We ran hybrid DFT (HSE06) on Pb2(VO)3(SeO3)5 in Pnma, no. 62 and found that its computed E_gap is 4.0 eV. When Pb2(VO)3(SeO3)5 (orthorhombic) is measured, the band gap is 3.14 eV.
We ran revTPSS on MgZn2-type ScOs2 and found that its E_form is -0.3 eV per atom.
We ran BLYP on Ca4LaO(BO3)3 in Cm and found that its unit-cell parameter a is 8.276 Å, its b is 16.382 Å, its lattice constant c is 3.681 Å and its interaxial angle β is 101.39 degrees. In the lab, Ca4LaO(BO3)3 (Cm) shows a = 8.168, b = 16.081, c = 3.63 Å (X-ray diffraction, on the paper's own axes).
When Be3Al2Si6O18 in P6/mcc (on the r2SCAN structure) is calculated with r2SCAN with independent particles and G0W0's gap, at long wavelengths, the refractive index is 1.49 and the birefringence Δn is 0.00271. In experiments on it, the refractive index is 1.579 (beryl, at 589 nm) and the size of the birefringence is 0.006 (beryl, single crystal, at 589 nm).
We ran r2SCAN+rVV10 on Fe3Al2Si3O12 in Ia-3d and found that its average volume per atom is 9 Å^3/atom. When Fe3Al2Si3O12 (Ia-3d) is measured, the volume is 9.57 Å³/atom (293 K, diffraction).
We ran DFT (r2SCAN) on spinel silver(I) tungstate and found that its E_form is -1.4 eV per atom. Experiment gives Ag2WO4 (phase not stated) a formation enthalpy of -965.71 kJ/mol.
When MnSn2 in I4/mcm is calculated with vdW-DF-cx, the magnetic moment is 0.7 Bohr magnetons per atom.
When B1 yttrium mononitride is calculated with DFT-PBE, the unit-cell parameter a is 4.907 Å. Measurements on YN (Fm-3m) find a = 4.894 Å (powder).
When LaVI5O16 in P21/c, no. 14 is calculated with PBE0, the computed E_gap is 4.5 eV.
We ran r2SCAN+rVV10 on perite (PbBiO2Cl) and found that its E_form is -1.5 eV per atom.
We ran HSE06+D3 on ScSI in Pmmn, no. 59 (remark: it relaxed far from the starting structure) and found that its unit-cell parameter a is 3.852 Å, its b is 5.031 Å and its lattice constant c is 8.608 Å.
We ran SCAN on rock-salt barium selenide in Fm-3m, no. 225 and found that its isotropic shear modulus is 23.3 GPa, its effective isotropic Young modulus Y is 58.5 GPa, its isotropic transverse contraction ratio is 0.254, its elastic tensor component C11 is 89.7 GPa, its elastic tensor component C12 is 14.6 GPa and its elastic tensor component C13 is 14.6 GPa.
When CuSO4·5H2O in P-1, no. 2 is calculated with optB88-vdW, the magnetic moment is 0.0 Bohr magnetons per atom.
When the barium manganese antimonide BaMn2Sb2 in I4/mmm, no. 139 is calculated with vdW-DF-cx, the local spin moment on Mn is 3.60 Bohr magnetons. Measurements on it find an ordered moment of 3.83 μB (for Mn, at 6 K, by neutron diffraction, on a single crystal).
We ran PBE0 on cubic BZO and found that its ε_s is 54. When it is measured, the static permittivity is 40 (ceramic, at 7 GHz).
When CsSmGeSe4 in P212121, no. 19 is calculated with RPBE, the average volume per atom is 36 Å^3/atom. As measured, CsSmGeSe4 (P212121) has a volume of 31.04 Å³/atom (298 K, diffraction).